Simulation summary

Task: estimate the LDA result for diplatinum silicide in P6_3/mmc, no. 194.
Answer: atomic volume 14.5 A^3/atom
As measured, Pt2Si (I4/mmm) has a volume of 15.49 Å³/atom (diffraction).

Task: estimate the GGA-PBEsol result for RhCuAl2 in P4/mmm.
Answer: atomic volume 13.0 A^3/atom

Q: What does r2SCAN+SOC give for WRuN in P4/nmm?
A: The atomic volume is 11.5 A^3/atom.

Q: What does PET-OMAD-S (machine-learned potential) give for WTi3Si4 in Pmm2 (+1% biaxial strain in the (010) plane)?
A: The atomic volume is 14.7 A^3/atom.

Q: What does PET-OMAD-S (machine-learned potential) give for GaAl2Sb3 in I-4m2?
A: The atomic volume is 28.9 A^3/atom.

Task: estimate the r²SCAN result for ZrHfTa2Si2 in Amm2 (at 6 GPa).
Answer: atomic volume 17.1 A^3/atom

Task: estimate the GGA-PBEsol result for MoW7 in P-4m2, no. 115 (+3% uniaxial strain along [110]).
Answer: atomic volume 16.1 A^3/atom

Q: What does GGA-PBEsol give for Li2CdSnSe4 in I-42m?
A: The atomic volume is 25.6 A^3/atom.
When Li2CdSnSe4 (Pna21) is measured, the volume is 25.80 Å³/atom (293 K, diffraction).

Q: What does r2SCAN+D3(BJ) give for MoS4Sn in Cm, no. 8?
A: The atomic volume is 20.4 A^3/atom.

Task: estimate the GGA-PBE result for HgMn5Te6 in P3m1, no. 156.
Answer: atomic volume 33.1 A^3/atom

Q: What does GGA-PBE give for AsBiGa2 in P-4m2, no. 115 (-2.25% biaxial strain in the (110) plane)?
A: The atomic volume is 27.7 A^3/atom.

Task: estimate the LDA result for AlN4Sc3 in Cmmm, no. 65.
Answer: atomic volume 10.2 A^3/atom

Q: What does GGA-PBEsol give for Al2GaInSe6 in R3, no. 146 (-1% uniaxial strain along [11-20])?
A: The atomic volume is 21.7 A^3/atom.

Q: What does GGA-PBE give for AlInN4Sc2 in P3m1, no. 156?
A: The atomic volume is 13.9 A^3/atom.

Task: estimate the GGA-PBE result for Ga2SeTe3Tl2 in Cmcm, no. 63.
Answer: atomic volume 31.3 A^3/atom

Q: What does PET-OMat-S (machine-learned potential) give for AgF6TiTl2 in Fm-3m, no. 225 (+0.5% biaxial strain in the (001) plane)?
A: The atomic volume is 17.8 A^3/atom.

Task: estimate the GGA-PBEsol result for AlLuMgO4 in I4mm, no. 107.
Answer: atomic volume 10.6 A^3/atom

Q: What does GGA-PBE give for PZT 50/50 in Pmm2, no. 25 (+1.2% biaxial strain in the (001) plane)?
A: The atomic volume is 14.3 A^3/atom.

Q: What does PET-OMat-S (machine-learned potential) give for Mg5Cd2O7 in C2/m (-1% biaxial strain in the (001) plane)?
A: The atomic volume is 10.8 A^3/atom.

Task: estimate the MACE-MPA-0 (machine-learned potential) result for NiO6Sr2Te in I4/m, no. 87 (-0.5% uniaxial strain along [001]) (remark: not the ground state).
Answer: atomic volume 13.0 A^3/atom
In the lab, unstrained NiO6Sr2Te (C2/m) shows a volume of 12.34 Å³/atom (diffraction).

Task: estimate the GGA-PBE result for AlBiO3 in R32, no. 155.
Answer: atomic volume 12.5 A^3/atom

Task: estimate the PET-OMat-S (machine-learned potential) result for MnAl in Pm-3m.
Answer: atomic volume 12.7 A^3/atom

Task: estimate the GGA-PBE result for AsGa4P2Sb in Pm, no. 6.
Answer: atomic volume 23.8 A^3/atom

Q: What does GGA-PBE give for O4TaV in Cmmm, no. 65?
A: The atomic volume is 11.3 A^3/atom.